compound & space group & case & functional & remark & net spin moment [μB/atom] & experiment \\
\hline
Na4MgNi3F12 & Cmmm, #65 & - & PBE+U & - & 0.10 & - \\
Sr5Mn14B6C4 & Fmmm, #69 & - & DFT (PBE) & - & 0.86 & - \\
Fe3Ir3AsP2 & Pm & - & DFT-LDA & - & 0.68 & - \\
Sc2AlRuO6 & R3, #146 & - & DFT (PBEsol) & - & 0.09 & - \\
LaBiFe2O6 & R3, #146 & (0001)-plane biaxial strain: +2% & mBJ & - & 0.00 & - \\
KLaMoO4 & P4/nmm, #129 & - & DFT (PBEsol) & - & 0.16 & - \\
PbTiN2 & P-6m2 & - & DFT-LDA & - & 0.13 & - \\
Ti4CoBi2 & I4/mcm, #140 & - & DFT (PBE) & - & 0.00 & - \\
Mn2AlAs3 & P-6m2, #187 & at 3 gigapascals & r2SCAN meta-GGA & - & 1.14 & - \\
Fe2IrNi2 & R-3m, #166 & - & DFT-LDA & not the ground state & 1.15 & - \\
TiFePtNi & Pmmm, #47 & - & r²SCAN+rVV10 & doubtful & 0.48 & - \\
Gd3Au3Ga8 & Immm, #71 & - & PBE+U & - & 1.54 & - \\
AlVTe4 & - & 2D form, biaxially strained in plane by -0.8% & DFT (PBEsol) & - & 0.17 & - \\
Cu2FeSnS4 & I-42m, #121 & +4.5% strain along [110], no Poisson relaxation & RPBE & - & 0.50 & - \\
AuMn2CoO4 & Pmmm & - & DFT-LDA & - & 1.13 & - \\
LiFeF3 & Cmc21 & - & r2SCAN meta-GGA & - & 0.00 & - \\
MnCrS2Br2 & - & 2D form & AM05 & - & 1.15 & - \\
rutile MnF2 & P42/mnm & +2.4% biaxial strain in the (001) plane & PBE+U & not the ground state & 1.67 & - \\
CoFeNi2 & Pmmm, #47 & - & DFT (PBEsol) & not the ground state & 0.00 & - \\
rutile NiF2 & - & (001)-plane biaxial strain: +0.8% & r2SCAN meta-GGA & - & 0.00 & - \\
Zr6IrNi6Al16 & Fm-3m, #225 & - & DFT (PBE) & - & 0.00 & - \\
NbV3O8 & Cm, #8 & FM & DFT (PBE) & - & 0.33 & - \\
Fe2Co3Ni3 & P4mm, #99 & (110)-plane biaxial strain: +4.5% & DFT (PBEsol) & - & 1.52 & - \\
Fe3Si & Pm-3m, #221 & - & DFT (PBE) & - & 1.56 & Fe3Si (DO3, Fm-3m): saturation moment per atom 1.2 μB (extrapolated to 0 K) \\
NaCoMnF6 & P42nm, #102 & - & PBE+U & - & 0.78 & - \\
VAsBr & - & sheet, +3% biaxial strain in its plane & DFT (PBE) & doubtful: the smearing may have much effect on the result & 0.21 & - \\
γ-Ni & - & - & r2SCAN meta-GGA & - & 0.72 & saturation moment per atom 0.6 μB (bulk value) \\
L10 FeNi & - & (001)-plane biaxial strain: -1% & RPBE & - & 1.62 & unstrained Fe0.5Ni0.5 (alloy, Fm-3m): saturation moment per atom 1.65 μB (magnetisation) \\
FeCoPd2 & Fm-3m & - & DFT (PBEsol) & doubtful & 1.39 & - \\
FePtPdNi & Pmmm, #47 & ε_biax = +1.5% in the (010) plane, all other strains zero & LAK & - & 1.28 & - \\
half-Heusler LuNiBi & F-43m & on the lattice of MgNiBi & DFT (PBE) & - & 0.00 & - \\
K2OsCl3Br3 & Fmm2, #42 & - & r2SCAN meta-GGA & - & 0.22 & - \\